Compound, Space group, System, Method, Remark, Result, experiment
trigonal SrMn₂P₂, "P3̄m1, #164", -, LDA+U, -, calculated band gap 0.0 eV, -
CsMg4PAs2, P4/mmm, at 1.5 GPa, DFT (PBEsol), -, lowest optical phonon at the zone centre (negative if imaginary) 53.12 cm⁻¹, -
monoclinic AgBSe₂, "Cc, #9", -, DFT (r2SCAN), -, volume 23 Å³ per atom, -
CaOsPtSi2, I-4m2, -, MACE-MPA-0 (machine-learned potential), -, shear modulus (Hill average) 60.86 GPa; Young's modulus (Hill average) 159.1 GPa; elastic constant C11 233.2 GPa; elastic constant C12 95.78 GPa; elastic constant C13 95.60 GPa; elastic constant C33 198.7 GPa, -
tetragonal Sr₂Ag₂MgO₂Se₂, "I4/mmm, #139", -, MACE-MPA-0+D3(BJ) (machine-learned potential), -, lowest optical phonon at the zone centre (negative if imaginary) 57.35 cm⁻¹, -
cubic Rb₂PdH₆, "Fm3̄m, #225", -, DFT (PBEsol), -, electron effective mass 0.71 electron masses, -
rhombohedral Mg₂Cd₃SeTe₄, "R3m, #160", biaxially strained by +1.6% in the (101̄0) plane, DFT (PBEsol), -, calculated band gap 0.5 eV, -
cubic Sr₃AlO, "Pm3̄m, #221", fixed Sr₃InO cell, DFT (PBEsol), -, calculated band gap 0.0 eV, -
rhombohedral W₄Mo₃, "R3m, #160", -, MACE-MPA-0 (machine-learned potential), -, bulk modulus 343 GPa, -
rhombohedral ScLiS₂, "R3̄m, #166", -, optB86b-vdW, -, formation energy -1.7 eV per atom, -
Li2GaAlO4, I-4, -, DFT (PBEsol), doubtful, hole mass (harmonic mean over directions) 3.272 m_e, -
GaInAsSb, Pmm2, -, r2SCAN+SOC, doubtful: it includes the strain energy of another functional's geometry, formation energy -0.3 eV per atom, -
cubic NiCuTe, "F4̄3m, #216", -, HISS+SOC, -, calculated band gap 0.0 eV, -
orthorhombic ordered Hf₀.₇₅Zr₀.₂₅N, "Pmmm, #47", -, AM05, -, formation energy -2.0 eV per atom, -
cubic CrMn₂Ni, "Fm3̄m, #225", "(001)-plane biaxial strain: +3.6%, cell clamped out of plane", DFT (r2SCAN), -, calculated band gap 0.0 eV, -
cubic ZrV₄W, "F4̄3m, #216", -, LAK, -, density of states within about 0.2 eV of the Fermi level 1.550 states/eV per atom, -
PtFe3, R-3m, -, DFT (LDA), -, density of states within about 0.2 eV of the Fermi level 1.147 states/eV per atom; mean Fermi velocity 2.536 10⁵ m/s; spin polarisation near the Fermi level -55.38 %; largest spin moment on one atom 2.677 μB, "PtFe3 (ordered fcc, Pm-3m): ordered moment 2.7 μB (for Fe)"
tetragonal Ca₂CuAl₇, "P4mm, #99", -, PET-OMAD-S (machine-learned potential), -, lowest optical phonon at the zone centre (negative if imaginary) 91.03 cm⁻¹, -
cubic ZrAgZn₂, "F4̄3m, #216", -, MS-B86bl, -, formation energy -0.2 eV per atom, -
HfNb2, P-6m2, -, DFT (PBEsol), -, "resistivity times mean free path, ρλ (along c) 10.40 10⁻¹⁶ Ω m²", -
tetragonal MgCd₂HgTe₄, "I4̄2m, #121", -, hybrid DFT (HSE06), -, calculated band gap 1.5 eV, -
tetragonal ZnGeP₂, "I4̄2d, #122", fixed ZnGeAs₂ cell, hybrid DFT (HSE06), -, calculated band gap 1.4 eV, "unstrained ZnGeP2 (I-42d): band gap 2.0 eV (single crystal, absorption edge and electroreflectance)"
BaCaPF, P4/nmm, -, DFT (PBEsol), -, volume 25 Å³ per atom, -
Cs2TeS2, Cmc21, -, HISS, -, calculated band gap 2.5 eV, -
orthorhombic CaZn₃O₄, "Amm2, #38", -, hybrid DFT (HSE06), -, calculated band gap 2.8 eV, -
Ba2CN2Cl2, C2/m, -, SevenNet-0+D3(BJ) (machine-learned potential), -, elastic Debye temperature 195.6 K, -
cubic Na, "Im3̄m, #229", biaxially strained by -0.75% in the (111) plane, DFT (PBEsol), -, resistivity from phonons at 300 K (in the basal plane) 3.549 μΩ cm; resistivity from phonons at 300 K (along c) 3.659 μΩ cm; electron-phonon coupling constant λ 0.193; electrons' mean free path at 300 K 38.71 nm, "unstrained Na (Im-3m): resistivity 4.76 μΩ cm (printed as conductivity), electron–phonon coupling constant 0.16 (empirical, from tunnelling, Tc and specific heat); unstrained Na (bcc, Im-3m): resistivity 4.76 μΩ cm"
NiSn, P63/mmc, +1.5% uniaxial strain along [0001], HSEsol, without LO-TO splitting, highest zone-center phonon 262 cm⁻¹, -
MgAg2SnSe4, I-42m, -, DFT (PBEsol), -, volume 27 Å³ per atom, -
TaCuGe2, P4/nmm, -, optB88-vdW, -, volume 16 Å³ per atom, -
LaEr2In, P4/mmm, -, DFT (PBEsol), "doubtful: the run may have ended in a false, metastable or unconverged electronic or spin state", lattice constant c 9.305 Å, -
rhombohedral ZrTaC, "R3m, #160", -, SevenNet-l3i5 (machine-learned potential), -, formation energy -0.6 eV per atom, -